## cubic barium zirconate (Pm3̄m), -1.2% equibiaxial strain in (110)
DFT-PBE results
energy relative to the unstrained cell: 4.348 meV/atom
mean in-plane stress, positive in tension: -3.787 GPa

## barium zinc fluoride (BaZnF₄) (R3̄m), at 10 GPa
PBE+D3(BJ) results
volume: 14 Å³/atom
experiment: BaZnF4 (Cmc21) at ambient pressure: volume = 14.72 Å³/atom (113 K, diffraction)

## LaLu₂O₆Y (P4/mmm)
DFT-r2SCAN results
electron effective mass: 0.77 m_e

## IrCoCuAl (F-43m)
DFT-PBEsol results
volume: 12 Å³/atom

## Li2TaNbO6 (R-3)
DFT-PBE results
elastic constant C13: 96.38 GPa
elastic constant C33: 274.9 GPa
elastic constant C44: 109.9 GPa
Poisson's ratio (Hill average): 0.219
longitudinal speed of sound in a polycrystal: 6.814 km/s
transverse speed of sound in a polycrystal: 4.088 km/s

## AgCl₆Cs₂Ga (P4/mmm)
WC results
remark: doubtful: it includes the strain energy of another functional's geometry
formation energy: -1.4 eV/atom

## tungsten ditelluride (WTe₂), nanosheet
PBE0@PBE results
electron affinity: 2.8 eV

## ZrTi3Mo4Si8 (C2)
DFT-PBE results
remark: doubtful: it includes the strain energy of another functional's geometry
formation energy: -0.3 eV/atom

## MgSSeZn (P3m1)
HSE06@PBE results
computed smallest direct gap: 2.598 eV

## HfO₈TaTi₂ (Pmmm)
DFT-r2SCAN results
magnetic moment: 0.1 μB/atom

## Ge₂Se₃Sn₂Te (Pm)
DFT-HSE06 results
computed band gap: 0.8 eV

## Ge₂PbSnTe₅ (P3m1)
LDA (VWN) results
remark: doubtful
density of states within about 0.2 eV of the Fermi level: 0.509 states/eV per atom

## Mo₂W₅ (Fmmm), -3% equibiaxial strain in (001)
EAM (force field) results
volume: 15 Å³/atom

## In8N5P3 (P3m1), +3% biaxial strain in the (0001) plane
DFT-PBE results
strain normal to the (0001) plane: -2.371 %

## hafnium titanate (HfTiO₄) (Pmmn), at 15 GPa
DFT-PBE results
volume: 10 Å³/atom

## bismuth triiodide (BiI₃), nanosheet
HSE06+D3(BJ) results
computed band gap: 3.3 eV

## Ba₂InSbSe₅ (Cmc2₁), +3% equibiaxial strain in (001)
CHGNet 0.3.0 (machine-learned potential) results
energy relative to the unstrained cell: 3.020 meV/atom
mean in-plane stress, positive in tension: 0.513 GPa

## CaMg2As2 (P-3m1), +0.8% biaxial strain in the (0001) plane
PET-OMat-S+D3(BJ) (machine-learned potential) results
energy relative to the unstrained cell: 1.128 meV/atom
mean in-plane stress, positive in tension: 0.983 GPa

## chalcopyrite BCuS₂, -2.4% equibiaxial strain in (001)
DFT-PBEsol results
lowest optical phonon at the zone centre (negative if imaginary): 106.9 cm⁻¹
mean electronic relative permittivity: 8.700
long-wavelength refractive index (mean over directions): 2.950

## S₃Sb₄Se₃, nanosheet
DFT-PBEsol results
remark: doubtful
electron affinity: 4.5 eV

## CeO₆Th₂ (Immm), uniaxial [001] strain of +1.6%
r2SCAN+D4 results
remark: doubtful
electron effective mass: 5.79 m_e

## InGaAl2O6 (R3)
MACE-MPA-0 (machine-learned potential) results
shear modulus (Hill average): 98.39 GPa
Young's modulus (Hill average): 252.1 GPa
elastic constant C11: 364.5 GPa
elastic constant C12: 155.0 GPa
elastic constant C13: 102.9 GPa
elastic constant C33: 297.5 GPa

## CNZr₂ (Pmmn)
revTPSS results
remark: doubtful: it includes the strain energy of another functional's geometry
energy relative to the Fmmm structure: 0.890 meV/atom

## HfMoO₈W₂ (P2/m)
DFT-PBEsol results
volume: 11 Å³/atom